GGA-PBEsol run on Fe5Al3B2 (space group P4/mbm), B-site O, doped with 25% oxygen finished: cell parameter a = 8.705 angstrom, c = 2.744 angstrom, average of the 6 shortest interatomic distances from the doping site = 2.127 angstrom, ΔV/V (per-atom volumes) = 2.335 %
rVV10 run on ZrV2SnSe8 (space group P2/m), vanadium-site Ta (site 1 of 2), 1 out of 4 finished: cell parameter a = 6.556 angstrom, cell parameter along the b axis = 3.698 angstrom, c = 12.06 angstrom, average of the 6 shortest interatomic distances from the doping site = 2.636 angstrom, ΔV/V (per-atom volumes) = 1.516 %
HSE06 hybrid DFT run on Fr2HCl (space group R-3m) finished: cell parameter a = 4.858 angstrom, c = 24.00 angstrom, ρ = 4.900 g cm⁻³, average nearest-neighbor distance = 3.396 angstrom, shortest interatomic distance = 3.345 angstrom
r2SCAN meta-GGA run on Pd4Au2Ag (space group P1) finished: cell parameter a = 4.896 angstrom, cell parameter along the b axis = 6.321 angstrom, c = 7.464 angstrom
r2SCAN meta-GGA run on BaIn2Ir4Sn4 (space group I-42m) finished: cell parameter a = 7.130 angstrom, c = 9.623 angstrom, ρ = 10.93 g cm⁻³, average nearest-neighbor distance = 2.701 angstrom, shortest interatomic distance = 2.585 angstrom
r2SCAN meta-GGA run on face-centered cubic La finished: cell parameter a = 5.275 angstrom, ρ = 6.285 g cm⁻³, average nearest-neighbor distance = 3.730 angstrom, La–neighbour distance averaged over the 12 closest atoms = 3.730 angstrom; vs observed: a = 5.304 Å (X-ray powder diffraction), density 6.17 g/cm³ (β, 293 K)
HSE06 hybrid DFT run on brownmillerite-type Ca2Al2O5, O-site P (site 3 of 3), 1 out of 20 finished: cell parameter a = 14.88 angstrom, cell parameter along the b axis = 5.421 angstrom, c = 5.267 angstrom, average nearest-neighbor distance at the doped site = 2.183 angstrom, ΔV/V (per-atom volumes) = 4.481 %
GGA-PBEsol run on Ti5GeSi2 (space group Ama2), Ti-site Hf (site 4 of 5), 1 out of 20 finished: cell parameter a = 5.109 angstrom, cell parameter along the b axis = 7.427 angstrom, c = 12.97 angstrom, average of the 15 shortest interatomic distances from the doping site = 3.017 angstrom, ΔV/V (per-atom volumes) = 0.877 %
r²SCAN+D3(BJ) run on Ga6TeSe5 (space group P3m1), Hg substituting for Ga (site 1 of 6), 1 in 18 finished: cell parameter a = 3.837 angstrom, c = 23.92 angstrom, average of the 4 shortest interatomic distances from the doping site = 2.629 angstrom, ΔV/V (per-atom volumes) = -0.170 %
r2SCAN meta-GGA run on Hf4AlC2Sb (space group P-6m2), Sb-site Ge, 1 out of 4 finished: cell parameter a = 3.311 angstrom, c = 14.05 angstrom, average of the 12 shortest interatomic distances from the doping site = 3.126 angstrom, ΔV/V (per-atom volumes) = -1.073 %
r2SCAN meta-GGA run on Rh3Ni2 (space group I4/mmm), Ag substituting for Rh (next to 4 Ni and 8 Rh), 1 in 15 finished: cell parameter a = 2.663 angstrom, c = 17.77 angstrom, average of the 12 shortest interatomic distances from the doping site = 2.688 angstrom, ΔV/V (per-atom volumes) = 0.960 %
r2SCAN meta-GGA run on In4PAs2Sb (space group I-4) finished: cell parameter a = 6.176 angstrom, c = 12.30 angstrom
r2SCAN meta-GGA run on ordered ZrIn0.5Al0.5 (space group Pmmm) finished: cell parameter a = 3.103 angstrom, cell parameter along the b axis = 4.317 angstrom, c = 6.159 angstrom, ρ = 6.527 g cm⁻³, average nearest-neighbor distance = 3.024 angstrom, shortest interatomic distance = 2.985 angstrom
r2SCAN meta-GGA run on BaCuO2 (space group P3121) finished: cell parameter a = 5.691 angstrom, c = 6.942 angstrom, ρ = 5.958 g cm⁻³, average nearest-neighbor distance = 2.057 angstrom, shortest interatomic distance = 1.852 angstrom
r2SCAN meta-GGA run on ordered CdSn0.5Si0.5O3 (space group R3), Sn-site Ga, 1 out of 4 finished: cell parameter a = 5.184 angstrom, c = 14.77 angstrom, average of the 6 shortest interatomic distances from the doping site = 1.997 angstrom, ΔV/V (per-atom volumes) = -1.340 %
r2SCAN meta-GGA run on Co2Cu5 (space group R-3m), Co-site Ga, doped with 25% gallium finished: cell parameter a = 2.543 angstrom, c = 43.29 angstrom, average of the 12 shortest interatomic distances from the doping site = 2.569 angstrom, ΔV/V (per-atom volumes) = 2.801 %
GGA-PBEsol run on MnFePd2Ni4 (space group Pmm2) finished: cell parameter a = 3.621 angstrom, cell parameter along the b axis = 3.637 angstrom, c = 7.243 angstrom
r2SCAN meta-GGA run on TiS (space group P63/mmc) finished: cell parameter a = 3.266 angstrom, c = 6.419 angstrom; vs observed: a = 3.3, c = 6.44 Å (NiAs type, X-ray diffraction)
GGA-PBEsol run on MgSiO3 post-perovskite (space group Cmcm), Si-site Bi, 1 out of 6 finished: cell parameter a = 2.994 angstrom, cell parameter along the b axis = 10.03 angstrom, c = 7.116 angstrom, average of the 6 shortest interatomic distances from the doping site = 2.294 angstrom, ΔV/V (per-atom volumes) = 24.88 %
r2SCAN meta-GGA run on TlSe-type In0.5Ga0.5Te, Ga-site Re, 1 out of 8 finished: cell parameter a = 8.487 angstrom, c = 6.869 angstrom, average of the 4 shortest interatomic distances from the doping site = 2.565 angstrom, ΔV/V (per-atom volumes) = -0.112 %
r2SCAN meta-GGA run on Ta4Al3 (space group P6/mmm) finished: cell parameter a = 5.112 angstrom, c = 5.117 angstrom
r2SCAN meta-GGA run on NbMo3 (space group P4/mmm), Nb-site Ti, 1 out of 8 finished: cell parameter a = 4.498 angstrom, c = 3.179 angstrom, average of the 8 shortest interatomic distances from the doping site = 2.751 angstrom, ΔV/V (per-atom volumes) = -0.422 %
GGA-PBEsol run on Fe4Pt4Ni (space group I4/mmm) finished: cell parameter a = 8.065 angstrom, c = 3.636 angstrom, ρ = 14.92 g cm⁻³, average nearest-neighbor distance = 2.608 angstrom, shortest interatomic distance = 2.594 angstrom
r2SCAN meta-GGA run on Sc2Rh4TlAl (space group P4/mmm) finished: cell parameter a = 4.437 angstrom, c = 6.412 angstrom, ρ = 9.639 g cm⁻³, average nearest-neighbor distance = 2.708 angstrom, Tl–neighbour distance averaged over the 8 closest atoms = 2.799 angstrom
GGA-PBEsol run on UAs (space group Pm-3m), Pb substituting for As, 1 in 16 finished: cell parameter a = 3.468 angstrom, average of the 8 shortest interatomic distances from the doping site = 3.122 angstrom, ΔV/V (per-atom volumes) = 1.539 %
r2SCAN meta-GGA run on AgInTe2 (space group I-42d), Y substituting for Ag, 1 in 8 finished: cell parameter a = 6.570 angstrom, c = 13.08 angstrom, average of the 4 shortest interatomic distances from the doping site = 2.947 angstrom, ΔV/V (per-atom volumes) = 3.510 %
HSE06 hybrid DFT run on Mg2CoH5 (space group P4/nmm) finished: cell parameter a = 4.398 angstrom, c = 6.509 angstrom; vs observed: a = 4.463, c = 6.593 Å (Mg2CoH5 type)
r2SCAN meta-GGA run on TiNi2Si6 (space group P-3m1) finished: cell parameter a = 3.698 angstrom, c = 10.70 angstrom
r2SCAN meta-GGA run on Au2BrI, sheet finished: cell parameter a = 5.924 angstrom, cell parameter along the b axis = 6.190 angstrom, separation of the outermost nuclei along the surface normal = 4.154 angstrom
r2SCAN meta-GGA run on PtPd4Bi (space group C2/m) finished: cell parameter a = 4.944 angstrom, cell parameter along the b axis = 8.585 angstrom, c = 4.903 angstrom, ρ = 13.96 g cm⁻³, average nearest-neighbor distance = 2.828 angstrom, ∠(a, c) of the conventional cell = 108.5 °
r2SCAN meta-GGA run on AgCuAu2Sn2 (space group Cmme) finished: cell parameter a = 5.856 angstrom, cell parameter along the b axis = 13.29 angstrom, c = 5.952 angstrom, ρ = 11.52 g cm⁻³, average nearest-neighbor distance = 2.730 angstrom, shortest interatomic distance = 2.693 angstrom
r2SCAN meta-GGA run on Sr2AgCuAs2 (space group P-6m2), As-site Bi (next to 3 Ag), 1 out of 24 finished: cell parameter a = 4.424 angstrom, c = 8.477 angstrom, average of the 3 shortest interatomic distances from the doping site = 2.724 angstrom, ΔV/V (per-atom volumes) = 1.004 %